First-principles data

HgZn2S2Te in P3m1 / TASK / mean electron effective mass 0.16 electron masses
tantalum nitride Ta3N in P-6m2 / hybrid DFT (HSE06) (remark: without LO-TO splitting) / highest zone-center phonon frequency 584 cm⁻¹
Ba2Zn4AlGaCd2 in Amm2 / DFT (PBEsol) / elastic Debye temperature 231.9 K
Sr2Cr3As2O2 in I-4m2, pressure: 4 GPa / mBEEF / density of states within about 0.2 eV of the Fermi level 0.291 states/eV per atom / spin polarisation near the Fermi level 15.46 % / largest spin moment on one atom 3.500 μB [lab value: Sr2Cr3As2O2 (I4/mmm) at ambient pressure: ordered moment 2.68 μB (for Cr, neutron powder diffraction)]
Ta2W2Mo intermetallic in I4mm, ε_[100] = +3%, uniaxial / hybrid DFT (HSE06) / calculated band gap 0.00 eV
sodium lithium selenide NaLiSe in F-43m / PBEsol+SOC / hole mass (harmonic mean over directions) 0.647 m_e
Pb2SiC3 in P3m1 / DFT (PBEsol) / calculated band gap 0.00 eV
hafnium nitride Hf4N in Pm-3m / LAK / volume 18.8 Å³ per atom
Cu2CdSiSSe3 in Cm / DFT (PBEsol) / volume 21.0 Å³ per atom
Tl2MgSiS4 in I-42m / DFT (PBEsol) / volume 23.1 Å³ per atom
indium gallium arsenide In3Ga2As5 in R3m, +3% biaxial strain in (0001), no Poisson relaxation / SevenNet-l3i5 (machine-learned potential) / energy relative to the unstrained cell 16.75 meV/atom / mean in-plane stress, positive in tension 3.067 GPa
ZrCuZn2 in F-43m / hybrid DFT (HSE06) / density of states within about 0.2 eV of the Fermi level 0.275 states/eV per atom / mean Fermi velocity 8.264 10⁵ m/s
Ni8Ga intermetallic in I4/mmm / PET-OMat-S (machine-learned potential) (remark: without LO-TO splitting) / highest zone-center phonon frequency 265 cm⁻¹
1T-SnS2, ε_[1-100] = -2%, uniaxial / rev-vdW-DF2 / energy relative to the unstrained cell 3.358 meV/atom / uniaxial stress, positive in tension -2.277 GPa
hafnium cobalt phosphide HfCoP in P-6m2 / DFT (r2SCAN) / lowest optical phonon at the zone centre (negative if imaginary) 75.38 cm⁻¹
tungsten molybdenum nitride WMoN in C2/m / DFT (r2SCAN) / formation energy -0.23 eV per atom
vanadium nitride VN in I4/mmm, with the lattice vectors of FeN / PBEsol+DMFT / calculated band gap 0.00 eV [lab value: unstrained VN (NaCl type, Fm-3m): band gap 0 eV (a metal, no gap)]
InGeGaTe3 in I4mm, biaxially strained by -1% in the (100) plane / r2SCAN+SOC (remark: doubtful: the average over energy may be far from the value at the Fermi level itself, and can even change the other way) / density of states within about 0.2 eV of the Fermi level 0.339 states/eV per atom
scandium lanthanum bismuth oxide Sc4La3BiO12 in P1, biaxially strained by +1% in the (001) plane / DFT (PBEsol) / static dielectric constant 38.5
Pb2Si5C in Cmm2, with the lattice vectors of Sn2Si5C / DFT (PBEsol) / density of states within about 0.2 eV of the Fermi level 0.260 states/eV per atom
GaBAs2 in P3m1, +2.4% biaxial strain in the (0001) plane / TM / energy relative to the unstrained cell 12.45 meV/atom / mean in-plane stress, positive in tension 4.727 GPa
thallium aluminum hydride Tl2AlH5 in P4/mmm / DFT (LDA) / volume 14.1 Å³ per atom
lanthanum bismuth aluminum oxide LaBiAl2O6 in R3 / r2SCAN+D4 / hole mass (harmonic mean over directions) 2.222 m_e
Pb2SnSSe2 in P-3m1, +2% biaxial strain in (10-10), no Poisson relaxation / PET-MAD-S 1.6 (machine-learned potential) (remark: without LO-TO splitting) / highest zone-center phonon frequency 183 cm⁻¹